DFT-LDA gives the (100) surface plane of Mn3Ga2Al2 intermetallic (space group C2/m) (4.0 Å thick layer) a work function Φ of 4.44 eV.
r2SCAN meta-GGA gives Ti5Pd3 intermetallic (space group P4/mmm) a ΔEf of -0.47 eV atom⁻¹.
DFT-LDA predicts that the (101) surface plane of Ti3Ru2 intermetallic (space group P4/mmm) (6.0 Å thick layer) has a DOS near EF (about ±0.2 eV) of 0.987 states/eV per atom.
r2SCAN meta-GGA predicts that a Hg_Al center (site 4 of 4) in Al4As3Ga2P3 (space group P3m1) (1 out of 16) (remark: doubtful: the moment doesn't fit the electron count, so bands are partly filled on this k-mesh) has a total magnetic moment per cell of 0.556 μ_B and a maximum spin magnetic moment on a single atom of 0.086 μ_B.
r2SCAN meta-GGA gives the (110) surface of CaAuZn3 (space group Cmcm) (10.2 Å film) a mean nearest-neighbour distance of 2.638 Å, a slab thickness between the outermost nuclei of 8.343 Å and a shortest interatomic distance d_min of 2.505 Å.
vdW-DF-cx predicts that the (010) surface of La3Pt4Ge2 (space group C2/m) (8.6 Å film) has a work function Φ of 3.49 eV.
DFT (PBEsol) predicts that the (11-20) surface plane of BaPdNiGa intermetallic (space group R3m) (8.6 Å thick layer) has a computed band-gap energy of 0.00 eV.
r2SCAN meta-GGA gives a Fe_Co center in Co2NiAgAl4 intermetallic (space group C2/m) (1 out of 8) a lattice parameter a of 5.983 Å, a b-axis length of 11.66 Å, a cell length c of 2.907 Å, a ⟨d⟩ from the doped site to its 14 NNs of 2.681 Å and a relative change in volume per atom of 0.867 %.
DFT (PBEsol) gives the vanadium boride V3B2 (space group Cmcm) a DOS near EF (about ±0.4 eV) of 0.593 states/eV per atom, a Hill shear modulus of 97.40 GPa, a Young's modulus (Voigt–Reuss–Hill average) of 256.2 GPa, a largest normal-mode wavenumber at the simulation cell's Brillouin-zone center of 817.3 cm⁻¹, a polycrystalline Poisson's ratio ν (Hill average) of 0.315 and a speed of sound (longitudinal, polycrystalline) of 8.008 km s⁻¹.
As measured, MgO (Fm-3m) has a refractive index of 1.732 (powder, at 589 nm, grain immersion). r2SCAN meta-GGA predicts that MgO (space group Fm-3m) has a strong-absorption edge at α = 10 × 10⁴ cm⁻¹ of 6.402 eV, a 589 nm reflectivity of 6.693 %, a 589 nm refractive index of 1.698, an extinction coefficient k at 589 nm of 0.000, a 193 nm refractive index of 1.957 and an extinction coefficient k at 193 nm of 0.155.
r2SCAN+rVV10 predicts that the (001) surface of WMo2O6 (space group P42/mnm) (16.2 Å film) has a DOS near EF (about ±0.2 eV) of 0.175 states/eV per atom.
HSE06 hybrid DFT predicts that a neutral Zr vacancy (site 2 of 3) in Zr3TaWC5 (space group Cm) (30-atom cell) has a DOS near EF (about ±0.4 eV) of 0.225 states/eV per atom.
LC-ωPBE gives MgO5SiTi (space group P1) a computed widest band gap in the vicinity of the Fermi level of 9.997 eV and a computed HOMO-LUMO gap of 9.997 eV.
MACE-MPA-0 (machine-learned potential) gives a Ga_Nb center (4-fold site) in niobium silicide Nb3Si2 (space group P4/mbm) (1 out of 18) a substitution energy E_sub of 1.72 eV.
In experiments on MgSe (zincblende, F-43m), the band gap is 4.0 eV. HSE06 hybrid DFT gives NiAs-type magnesium selenide a computed band-gap energy of 3.36 eV.
r2SCAN+D3(BJ) predicts that ClF3O6Te4 (space group P1) (remark: doubtful: the cell and its end members may not have kept one structure) has an energy relative to the composition-weighted average of Te2O3F2 and Te2O3Cl2 in their P-1 forms of 17.50 meV atom⁻¹.
DFT (PBEsol) gives the (11-20) surface plane of TiRu3Al2 intermetallic (space group P-3m1) (8.5 Å thick layer) a DOS near EF (about ±0.2 eV) of 0.743 states/eV per atom.
HSE06 hybrid DFT gives the (111) surface of ceria (CeO2) (space group Fm-3m) (15.6 Å film) a mean nearest-neighbour distance of 2.312 Å, a slab thickness between the outermost nuclei of 13.91 Å and a shortest interatomic distance d_min of 2.290 Å.
SCAN+rVV10 predicts that the (100) surface plane of cesium lithium magnesium sulfide CsLiMgS2 (space group I-4m2) (6.2 Å thick layer) has an E_vac − E_VBM of 4.59 eV.
DFT (PBEsol) gives the (001) surface plane of yttrium antimonide Y2Sb (space group Pnma) (14.4 Å thick layer) a work function Φ of 3.58 eV.
DFT-LDA gives a neutral As_In center (next to 2 As and 2 P) in As3Ga4In2P3 (space group P1) (24-atom cell, chemical potentials of the pure elements) (remark: doubtful: it includes the strain energy of another functional's geometry) an E_form of 1.56 eV.
MACE-MPA-0 (machine-learned potential) gives the molybdenum tungsten ruthenium germanide MoWRu6Ge8 (space group R3) a bulk elastic modulus of 174 GPa.
DFT (PBEsol) gives the (110) surface plane of GdCu2In intermetallic (space group Fm-3m) (4.6 Å thick layer) a DOS near EF (about ±0.2 eV) of 1.118 states/eV per atom, a spin polarization around the Fermi energy of -36.73 % and a maximum spin magnetic moment on a single atom of 6.932 μ_B.
Experiment gives undoped LiNbO3 (R3c) an optical gap of 3.79 eV. PBEsol+U predicts that a Co_Li center in ilmenite-type LN (25% Co substitution) (remark: doubtful) has a computed widest band gap in the vicinity of the Fermi level of 1.069 eV.